Calculated properties

At the DFT-PBEsol level, CoNiCu in Imm2 shows a magnetization M of 0.75 Bohr magnetons per atom.
At the PET-OMat-S (machine-learned potential) level, CaAl₂Si₂ in P-3m1 shows a V/N of 21.2 Å^3/atom. Experimentally, it has a volume of 21.11 Å³/atom (diffraction).
According to DFT (LDA), HfO2 in P42/nmc (at 9 GPa) has a minimum optical phonon frequency ω_min at the Γ point (imaginary modes negative) of 119.0 cm-1.
According to PET-MAD-S 1.6+D3(BJ) (machine-learned potential), Zn3SSe2 in P3m1 has a ΔHf of -0.91 eV atom⁻¹.
According to DFT-r2SCAN, AlNi in R-3m (+1.5% biaxial strain in the (0001) plane) has a density of electronic states g(E) within roughly 0.2 eV on either side of the Fermi level of 0.367 states/eV per atom, an average electron speed at the Fermi level of 6.854 10⁵ m/s, an elastic strain energy of 4.816 meV per atom and an average in-plane normal stress (+ tensile, − compressive) of 4.285 GPa.
According to optB86b-vdW, ordered Sn₀.₅Ge₀.₅ in C2/m (biaxial ε∥ = +0.75%, (001) plane) has a N(EF) of 0.524 states/eV per atom, an elastic strain energy of 0.849 meV per atom and an average in-plane normal stress (+ tensile, − compressive) of 0.815 GPa.
According to SCAN, PtCu₃As₂ in P-4m2 (remark: doubtful: it includes the strain energy of another functional's geometry) has a ΔHf of -0.10 eV atom⁻¹.
According to DFT-PBEsol, TiHfCN in R3m (uniaxially strained by +3% along [0001]) has a density of electronic states g(E) within roughly 0.2 eV on either side of the Fermi level of 0.304 states/eV per atom, an average electron speed at the Fermi level of 6.660 10⁵ m/s, an elastic strain energy of 12.93 meV per atom and a uniaxial stress (tension positive) of 12.75 GPa.
According to DFT-PBE, a sheet of HfZrSe2Te2 (+3.6% biaxial strain in its plane) has a nearest-neighbor distance averaged over all atoms of 2.779 Å, a thickness d from the bottommost to the topmost atom of 3.235 Å, a distance from selenium to the closest atom in its first coordination shell of 2.694 Å and a maximum first-shell Se–neighbour separation r_max of 2.725 Å.
According to DFT-PBEsol, ZnSiO₃ in R32 (uniaxially strained by -1% along [0001]) (remark: doubtful) has an orientationally averaged effective hole mass (harmonic average) of 1.270 m₀.
According to PET-MAD-S 1.6 (machine-learned potential), ordered Mg₀.₂₅Cd₀.₇₅S in Amm2 has a ΔHf of -1.04 eV atom⁻¹.
At the SevenNet-0 (machine-learned potential) level, MgCoNi₂C in P4/mmm shows an elastic stiffness coefficient c44 of 22.08 GPa.
According to LAK, ordered Mg₀.₅Hg₁.₅PbS₃ in P4/mmm (remark: doubtful) has a density of electronic states g(E) within roughly 0.4 eV on either side of the Fermi level of 0.189 states/eV per atom.
At the DFT-r2SCAN level, Ba₃ScMnO₆ in C2/c shows a maximum local spin moment of 3.690 μ_B.
According to DFT-PBEsol, rocksalt NaBr in Fm-3m (biaxial ε∥ = -3.6%, (001) plane) has a static dielectric constant ε0 of 6.3. In the lab, unstrained NaBr (Fm-3m) shows a static permittivity of 6.4 (table mostly at 300 K).
At the CHGNet 0.3.0 (machine-learned potential) level, cubic perovskite CsGeCl₃ (remark: without LO-TO splitting) shows a highest optical phonon frequency at Γ of 90 cm-1. Experimentally, CsGeCl3 (R3m) has a highest zone-centre phonon of 237 cm⁻¹ (powder, unpolarised Raman).
According to PET-MAD-S 1.6+D3(BJ) (machine-learned potential), TiO₂ in P3₁21 has a V/N of 19.6 Å^3/atom. As measured, TiO2 (P42/mnm) has a volume of 10.41 Å³/atom (diffraction).
According to MACE-MPA-0 (machine-learned potential), CrTiCN in Cm (biaxial ε∥ = +1.2%, (001) plane) has an elastic strain energy of 3.017 meV per atom and an average in-plane normal stress (+ tensile, − compressive) of 4.578 GPa.
At the DFT-PBEsol level, Ca₃ZnO₄ in P4/mmm shows a ΔHf of -2.58 eV atom⁻¹.
According to rev-vdW-DF2, ordered InTe₀.₅Se₀.₅ in R3m has a minimum optical phonon frequency ω_min at the Γ point (imaginary modes negative) of 38.68 cm-1.
At the DFT-PBE level, Fe₃Co₂Ni in Cmmm shows a ΔHf of -0.02 eV atom⁻¹.
At the GFN1-xTB (tight binding) level, In3AlP3As in P3m1 (+1.5% uniaxial strain along [0001]) shows a V/N of 25.5 Å^3/atom.
According to WC, ordered CdSe₀.₇₅Te₀.₂₅ in Cm (sheared by +1.12% between the [010] and [100] axes) has an orientationally averaged effective hole mass (harmonic average) of 0.132 m₀, an elastic strain energy of 0.126 meV per atom and a shearing stress (τ) of 0.119 GPa.
At the DFT-PBEsol level, ordered MnSe₀.₅Te₀.₅ in C222 (uniaxially strained by +1% along [001]) shows a V/N of 25.7 Å^3/atom.